Compound	Symmetry	System	Functional	Remark	Result	measured
Y6BS5	C2/m, no. 12	(100)-oriented surface, t_film = 9.4 Å	r²SCAN+SOC	doubtful: it includes the strain energy of another functional's geometry	surface energy γ 1.3 J/m²	-
Sc4Rh2Ga	R-3m	(0001) surface, 21.8 Å film	PBEsol	-	mean density of states in a window of roughly ±0.2 eV centred on E_F 0.623 states/eV per atom	-
indium (In)	P4132, no. 213	(001)-oriented surface, t_film = 8.1 Å	PBEsol	-	electron work function 4.0 eV	In (I4/mmm): work function 4.12 eV
Sc4RuPd3	P4/mmm, no. 123	Fe-on-Ru substitution (FeRu), 1 in every 4 substituted	r2SCAN	-	lattice parameter along the a axis 3.226 Å; c-axis lattice parameter 13.33 Å; ⟨d_NN⟩ (dopant site, 8-fold coordination) 2.728 Å; relative change in volume per atom -0.503 %	-